DFT results

ordered Sn0.25Ge0.75Te (space group Pm), +3% (001) biaxial strain, out-of-plane dimension fixed by LDA -> theoretical VBM–CBM gap 0.35 eV
C40 TaSi2 (space group P6422), -1.5% biaxial strain in the (11-20) plane by PBE -> theoretical VBM–CBM gap 0.00 eV; vs lab value: unstrained TaSi2 (P6422): band gap 0 eV (a metal, no gap)
NbTi3C4 (space group Pmmm), +1.2% (001) biaxial strain by AM05 -> theoretical VBM–CBM gap 0.00 eV
Ta2Te (space group P-3m1) by PBE -> theoretical VBM–CBM gap 0.00 eV
Sn2SiGeO8 (space group Cmmm), P = 8 GPa by HSE06@PBE -> theoretical VBM–CBM gap 3.74 eV
YLuGa2O6 (space group I-42m), P = 10 GPa by HSE06@PBE -> theoretical VBM–CBM gap 5.55 eV
GaAl2PAs2 (space group P3m1) by r2SCAN -> theoretical VBM–CBM gap 1.67 eV
ordered Ge2.5Si1.5C (space group Cm) by r2SCAN -> theoretical VBM–CBM gap 0.00 eV
strontium hafnate (space group P4/mbm) by PBE0@PBE -> theoretical VBM–CBM gap 6.23 eV; vs lab value: SrHfO3 (cubic perovskite, Pm-3m): band gap 6.1 eV
LiAsSe2 (space group R-3m) by PBEsol+D3(BJ) -> theoretical VBM–CBM gap 0.84 eV; vs lab value: LiAsSe2 (Cc): band gap 1.11 eV (powder)
SnIn (space group C2/m), on the lattice of AgIn by PBE+D3(BJ) -> theoretical VBM–CBM gap 0.00 eV; vs lab value: unstrained SnIn (phase not stated): band gap 0 eV (a metal, no gap)
TaPF (space group P3m1), +1% [1-100] uniaxial strain by PBE+D3(BJ) -> theoretical VBM–CBM gap 0.00 eV
HfPtS4 (space group P2/m), -3.6% (100) biaxial strain, out-of-plane dimension fixed by HSE06@PBE -> theoretical VBM–CBM gap 1.02 eV
cadmium chloride (space group R-3m) by optB88-vdW -> theoretical VBM–CBM gap 3.33 eV; vs lab value: band gap 6.4 eV (single crystal, near-normal-incidence reflectance)
TiW (space group P21/m), +1% (001) biaxial strain by r2SCAN -> theoretical VBM–CBM gap 0.00 eV
KBiTe2 (space group R-3m), same cell size and shape as TlBiTe2 by HSE06@PBE -> theoretical VBM–CBM gap 1.52 eV
Ga2AlP3 (space group P3m1), -2% [0001] uniaxial strain by PBE0@PBE -> theoretical VBM–CBM gap 2.71 eV
BaAl2ZrO6 (space group P4/mmm) by HSE06@PBE -> theoretical VBM–CBM gap 3.60 eV
Mn3AgN (space group P-4m2) by HSE06 -> theoretical VBM–CBM gap 0.00 eV
In2AlPAs2 (space group I-4m2) by r2SCAN -> theoretical VBM–CBM gap 0.91 eV
cubic strontium titanate (space group Pm-3m) by HSE06 -> theoretical VBM–CBM gap 3.27 eV; vs lab value: band gap 3.25 eV (perovskite, indirect)
Mo3TaS8 (space group P-6m2) by r2SCAN+rVV10 -> theoretical VBM–CBM gap 0.00 eV
Mg2SnSiO6 (space group R3), -1.5% (0001) biaxial strain by PBEsol+D3(BJ) -> theoretical VBM–CBM gap 3.85 eV
antifluorite magnesium germanide (space group Fm-3m) by HSE06 -> theoretical VBM–CBM gap 0.53 eV; vs lab value: band gap 0.54 eV (antifluorite, 298 K)